Computed values

Experimentally, Mn3GaC (Pm-3m) has an ordered moment of 1.8 μB (for Mn, neutron diffraction) and a saturation moment per atom of 0.852 μB (cubic perovskite, ferromagnetic cubic phase). With r2SCAN meta-GGA, we obtain for Mn3GaC (Pm-3m) a largest site-resolved magnetic moment of 3.07 Bohr magnetons, a μ_0M_s of 0.00 T, an absolute DOS spin polarization at E_F of 0.00 % and a ferromagnetic stabilization energy relative to the lowest competing magnetic order of -16 meV per magnetic atom.